First-principles data

crystal & space group & case & functional & remark & theoretical electronic band gap [eV] & measured \\
\hline
Ca1 Ni4 Sb2 & P42/mnm & (100)-oriented surface, 11.3 Å film & DFT-LDA & - & 0.00 & - \\
Sb3 Se2 Te2 & C2/m & (010)-oriented surface, 10.7 Å film & HISS & - & 0.00 & - \\
wurtzite CdS & P63mc & - & HSE06 hybrid DFT & - & 2.19 & band gap 2.42 eV \\
Co5 Ta1 & Cmmm & - & HSE06 hybrid DFT & - & 0.00 & - \\
Ni2 Si1 & Pmmn & - & HSE06 hybrid DFT & - & 0.00 & Ni2 Si1 (Pnma): band gap 0 eV (metallic, no gap) \\
Ga2TeS & P63mc & - & evGW0@r2SCAN & - & 1.74 & - \\
Al6 Ir1 Nb4 Rh1 & P-3m1 & - & MS-B86bl & - & 0.00 & - \\
Pt6Ni5Al & C2/m & (100) surface, 12.9 Å film & HSE06 hybrid DFT & - & 0.00 & - \\
Au4SnSiSb2 & Imma & - & HSE06 hybrid DFT & - & 0.00 & - \\
MgCuAs & P3m1 & (11-20) surface, 8.2 Å film & HSE06 hybrid DFT & - & 0.58 & - \\
ZrAuIn & F-43m & - & r2SCAN+SOC & - & 0.49 & - \\
Sr3AlO & Pm-3m & - & OFR2 & - & 0.00 & - \\
F4 O2 Rb2 Te1 & C2/m & - & HSE06 hybrid DFT & - & 5.22 & - \\
3R-Lu2CCl2 & - & two-dimensional structure, 2 layers & HSE06+D3 & - & 1.77 & - \\
ordered CdS0.75Se0.25 & Cm & - & GW (G0W0@HSE06) & - & 1.95 & - \\
Bi1 Ca2 O1 Sb1 Sr2 & I4mm & (100)-oriented surface, 7.1 Å film & vdW-DF3-opt2 & - & 0.00 & - \\
Mg1 Sb1 Zr1 & - & slab model of the (100) surface, about 11 Å thick (on the ordered crystal's own axes) & HSEsol & - & 0.00 & - \\
ordered Ge0.5Si0.5O2 & P21/c & - & HSE06@PBE & - & 5.10 & - \\
Cr1 Rh2 & P63/mmc & (10-10)-oriented surface, 6.9 Å film & GAM & doubtful & 0.00 & - \\
C2 Cu1 Sc2 & C2/m & - & DFT (PBEsol) & - & 0.00 & - \\
Ca3 Se4 Sn1 & P4/mmm & (110)-oriented surface, 5.9 Å film & DFT (PBEsol) & - & 1.66 & - \\
In2 Rh1 & Fm-3m & (111)-oriented surface, 7.2 Å film & HISS & - & 0.00 & - \\
MgZn4S4Te & R3m & (11-20) surface, 3.9 Å film & HSE06 hybrid DFT & - & 3.85 & - \\
TaW2SnS8 & Cm & sheet, 1 layer & r2SCAN+D3(BJ) & - & 0.00 & - \\
Fe1 Mg4 Rh5 & P4/mmm & (101)-oriented surface, 9.0 Å film & HSE06 hybrid DFT & - & 0.00 & - \\
Au1 Ga1 Zr1 & F-43m & (110)-oriented surface, 17.6 Å film & HSE06 hybrid DFT & - & 0.00 & - \\
Ag1 Ti2 Zr3 & P4/mmm & (110)-oriented surface, 4.3 Å film & mTASK & - & 0.00 & - \\
Ta2NbAl2 & - & (100) film, about 14 Å thick (on the ordered crystal's own axes) & HSE06 hybrid DFT & - & 0.00 & - \\
PdIn2 & Fm-3m & (111) surface, 11.0 Å film & HISS & - & 0.00 & - \\
Au1 Cu2 In4 & - & slab model of the (100) surface, about 11 Å thick (on the ordered crystal's own axes), with Sn for the outermost In & HSE06 hybrid DFT & - & 0.00 & - \\
Ge1 Pt1 Sr1 & P213 & (001)-oriented surface, 9.9 Å film & HISS & - & 0.00 & - \\
ordered Ta0.6Nb0.4W & P2/m & (110)-oriented surface, 9.5 Å film & vdW-DF-C09 & - & 0.00 & - \\